| Compound | Space group | Case | Method | Result | measured |
|---|---|---|---|---|---|
| BiSbSe2Te | - | two-dimensional structure, +2% equibiaxial in-plane strain | PET-OMat-S (machine-learned potential) | energy relative to the unstrained cell 5.430 meV/atom; mean in-plane stress, positive in tension 1.357 N/m | - |
| TiTaCV | #160 | - | DFT (PBE) | formation energy -0.31 eV/atom | - |
| PbZn5SeTe5 | P3m1 | - | DFT (PBE) | density 5.591 g/cm³; mean distance to the nearest neighbour 2.672 Å; lattice constant a 4.340 Å; lattice constant c 22.78 Å; mean distance from the Zn site to its 4 nearest neighbours 2.655 Å | - |
| ordered Cd0.6Zn0.4Se | #160 | +1.5% isotropic strain within the (11-20) plane | r2SCAN meta-GGA | calculated band gap 0.97 eV | Cd0.6Zn0.4Se (alloy, hexagonal wurtzite, P63mc): band gap 2.2 eV (film, 300 K, optical transmission) |